L12 AgPt3; LAK; density of states within about 0.4 eV of the Fermi level 0.870 states/eV per atom
Ga2PAs in Cm; PBEsol; volume 21 Å³ per atom
TiTa in P-3m1, (4+4) SL; vdW-DF3-opt1; density of states within about 0.4 eV of the Fermi level 1.350 states/eV per atom
zinc-blende InN; LDA; volume 15 Å³ per atom [lab value: InN (P63mc): volume = 15.39 Å³/atom (diffraction)]
MgTaPtAu in P4/mmm, 2 + 2 superlattice; r2SCAN; density 14.97 g/cm³; mean distance to the nearest neighbour 2.808 Å; lattice constant a 2.939 Å; lattice constant c 15.34 Å; mean distance from Pt to its 12 nearest neighbours 2.839 Å; mean distance from Au to its 12 nearest neighbours 2.891 Å
B1 ZnO; PET-OMat-S (machine-learned potential); bulk modulus 160 GPa [lab value: bulk modulus = 194 GPa (powder, 300 K, high-pressure X-ray diffraction)]
Sn8AuPd in C222, (1+1) SL; HSE06 (remark: doubtful: it includes the strain energy of another functional's geometry); energy of formation -0.1 eV per atom
CuAl2-type NiTa2 in I4/mcm; HSE06 (remark: doubtful: it includes the strain energy of another functional's geometry); energy of formation -0.2 eV per atom